Lattice constant c: theory against experiment

### K2NiF4-type Ba2RuO4 (I4/mmm)
| source | value | notes |
|---|---|---|
| DFT (PBEsol) | 13.31 Å | calculated |
| DFT (PBE) | 13.56 Å | calculated |
| measured | 13.43 Å | K2NiF4 type, powder, synthesised at 65 kbar and 1200 C, x-ray diffraction |

### CsMnBi (P4/nmm)
| source | value | notes |
|---|---|---|
| DFT (r2SCAN) | 9.169 Å | calculated |
| measured | 8.933 Å | powder, 8.5 K, neutron diffraction |
| measured | 8.994 Å | 295 K, neutron powder diffraction |

### Ti4CoBi2 (I4/mcm)
| source | value | notes |
|---|---|---|
| DFT (PBE) | 4.868 Å | calculated |
| DFT (PBEsol) | 4.807 Å | calculated |
| measured | 4.882 Å | X-ray diffraction |

### LiRh (P-6m2)
| source | value | notes |
|---|---|---|
| DFT (PBE) | 4.354 Å | calculated |
| DFT (PBEsol) | 4.355 Å | calculated |
| measured | 4.357 Å | WC type |

### Li3In2 (R-3m)
| source | value | notes |
|---|---|---|
| DFT (PBE) | 14.63 Å | calculated |
| DFT (PBEsol) | 14.47 Å | calculated |
| DFT (r2SCAN) | 14.58 Å | calculated |
| measured | 14.74 Å | diffraction |
| measured | 14.7 Å | single crystal, single-crystal X-ray diffraction |

### PrCo2B2 (I4/mmm)
| source | value | notes |
|---|---|---|
| DFT (PBEsol) | 9.552 Å | calculated |
| measured | 9.951 Å | - |
| measured | 9.946 Å | body-centred tetragonal, polycrystal, XRD Rietveld refinement |

### FeC6Sn2N6 (P-3)
| source | value | notes |
|---|---|---|
| r2SCAN+D3(BJ) | 5.259 Å | calculated |
| rev-vdW-DF2 | 5.281 Å | calculated |
| measured | 5.364 Å | Rietveld refinement of X-ray and neutron powder diffraction |

### Nd2CN2O2 (P-3m1)
| source | value | notes |
|---|---|---|
| DFT (PBEsol) | 8.207 Å | calculated |
| measured | 8.311 Å | powder X-ray diffraction |

### CeAlGe (I41md)
| source | value | notes |
|---|---|---|
| DFT (PBEsol) | 14.73 Å | calculated |
| measured | 14.75 Å | LaPtSi-type tetragonal, single crystal, 250 K, single-crystal x-ray diffraction |
| measured | 14.74 Å | body-centred tetragonal, powder X-ray diffraction |
| measured | 14.702 Å | powder X-ray diffraction |
| measured | 14.692 Å | 295 K, powder X-ray diffraction |

### fluorapatite (Ca5(PO4)3F)
| source | value | notes |
|---|---|---|
| rev-vdW-DF2 | 6.867 Å | calculated |
| DFT (PBE) | 6.913 Å | calculated |
| hybrid DFT (HSE06) | 6.868 Å | calculated |
| DFT (LDA) | 6.762 Å | calculated |
| DFT (PBEsol) | 6.844 Å | calculated |
| measured | 6.89 Å | H5_7 type |
| measured | 6.882 Å | fluorapatite, powder |
| measured | 6.878 Å | diffraction |

### Li2B4O7 (I41cd)
| source | value | notes |
|---|---|---|
| DFT (PBE) | 10.9 Å | calculated |
| DFT (PBEsol) | 10.54 Å | calculated |
| rVV10 | 10.41 Å | calculated |
| PBE0 | 10.73 Å | calculated |
| hybrid DFT (HSE06) | 10.75 Å | calculated |
| measured | 10.29 Å | diomignite, synthetic |
| measured | 10.279 Å | diomignite, natural mineral |
| measured | 10.26 Å | - |

### CaIn2P2 (P63/mmc)
| source | value | notes |
|---|---|---|
| DFT (PBEsol) | 17.28 Å | calculated |
| measured | 17.408 Å | single crystal, 90 K, single-crystal X-ray diffraction |